DFT results

Mg2Pb3 (R-3m) was studied in AM05, where its frequency of the lowest Γ-point optical mode (negative values denote imaginary frequencies) equals 14.07 cm^-1.
NiAs-type barium oxide ((10-10) plane strained biaxially by -1%) was studied in DFT (r2SCAN), where its frequency of the lowest Γ-point optical mode (negative values denote imaginary frequencies) equals 81.93 cm^-1, its average lattice thermal conductivity at room temperature equals 5.058 W m⁻¹ K⁻¹, its lattice thermal conductivity perpendicular to the c axis at room temperature equals 4.791 W m⁻¹ K⁻¹, its lattice thermal conductivity κL along c at room temperature equals 5.593 W m⁻¹ K⁻¹ and its κl,avg (300 K, no isotope scattering) equals 5.072 W m⁻¹ K⁻¹. Experimentally, unstrained BaO (Fm-3m) has a thermal conductivity of 3 W/(m K) (300 K, experimental value quoted from Landolt-Börnstein) and a thermal conductivity of 3 W/(m K) (ceramic, 298 K).
Zr3Lu (P-6m2) was studied in DFT-PBEsol, where its frequency of the lowest Γ-point optical mode (negative values denote imaginary frequencies) equals 55.73 cm^-1, its phonon-induced electrical resistivity parallel to the basal plane at room temperature equals 60.36 μΩ-cm, its c-axis electron-phonon resistivity at room temperature equals 100.1 μΩ-cm, its λep equals 0.529 and its electronic mean free path at room temperature equals 3.252 nm.
Ag5Fe4 (I4/mmm) was studied in DFT (r2SCAN), where its frequency of the lowest Γ-point optical mode (negative values denote imaginary frequencies) equals 66.78 cm^-1.